First-principles data

Formula; Space group; System; Functional; Remark; net magnetization [μ_B/atom]; observed
iron(II) chloride; -; two-dimensional crystal, constrained to the FeBr2 lattice; MS2; -; 1.3; -
L10 CoPt; P4/mmm; spins ferromagnetic; LDA; -; 1.1; CoPt (P4/mmm): net moment 1.2 μB/atom
HfMnInF7; Cmcm, No. 63; -; PBE+U; -; 0.5; -
GdLaO2Se; P3m1, No. 156; -; PBE; -; 1.4; -
CuNi; Pm-3m, No. 221; -; rSCAN; -; 0.1; -
Co7Ta; P4/mmm, No. 123; -; r2SCAN; -; 1.2; -
monoclinic nickel(II) tungstate; -; under uniaxial strain of +3% in the [100] direction, other dimensions fixed; r2SCAN+rVV10; not the ground state; 0.3; -
MoCr2O9; Cmmm, No. 65; -; PBEsol; -; 0.0; -
FeAu2Ni; P4/mmm; -; LDA; not the ground state; 0.9; -
chromium diiodide; -; two-dimensional crystal; WC; -; 1.3; -
fct iron platinum; -; under an applied pressure of 10 GPa; vdW-DF2; -; 1.6; FePt (P4/mmm) at ambient pressure: net moment 1.7 μB/atom
hexagonal iron monotelluride; -; under uniaxial strain of +1% in the [0001] direction, other dimensions fixed; r2SCAN; -; 1.1; -